Formula & Symmetry & System & measured & Method & Remark & E$_{vac}$ − E$_{CBM}$ [eV] \\
\hline
(110)-oriented zinc-blende AlP surface & No. 216 & slab thickness = 11.6 Å & - & PBEsol+D3(BJ) & - & 4.78 \\
SnBiSbTe$_{4}$ & No. 160 & 2D slab, 2L & - & rev-vdW-DF2 & doubtful & 4.60 \\
(001)-oriented orthorhombic LaLuO$_{3}$ surface & - & slab thickness = 11.6 Å & - & DFT-PBEsol & - & 1.90 \\
CrSiTe$_{3}$ & No. 148 & 2D slab, 2L & - & vdW-DF-cx & - & 4.50 \\
(11$\bar{2}$0)-oriented ScAlN$_{2}$ surface & No. 156 & slab thickness = 8.4 Å & - & DFT-PBEsol & - & 2.19 \\
CaF$_{2}$ & - & slab cut parallel to the (111) plane, approximately 9 Å thick, with Br on the outermost F sites & - & DFT-HSE06 & - & 2.85 \\
BiSbTe$_{3}$ & No. 12 & 2D slab, 1L nanosheet & - & PBEsol+D3 & - & 4.12 \\
2H-MoTe$_{2}$ & - & 2D slab, 2L & MoTe2 (P63/mmc): electron affinity = 4.14 eV (film, 5.6 nm, UPS valence edge combined with the Tauc gap) & DFT-PBEsol & - & 3.94 \\
(110)-oriented sphalerite ZnSe surface & - & slab thickness = 8.0 Å & electron affinity = 4.12 eV ((110) face, photoemission ionisation energy minus band gap) & DFT-PBE & - & 3.71 \\
GeSi5 & I-4m2 & (100) surface, 7.7 Å film, hydrogen-capped & - & DFT-r2SCAN & - & 3.43 \\
ZrO$_{2}$ & - & slab cut parallel to the (100) plane, approximately 8 Å thick, with Se on the outermost O sites & - & DFT (LDA) & - & 4.85 \\
Bi2Sb2SeTe5 & - & sheet & - & DFT-HSE06 & doubtful & 4.39 \\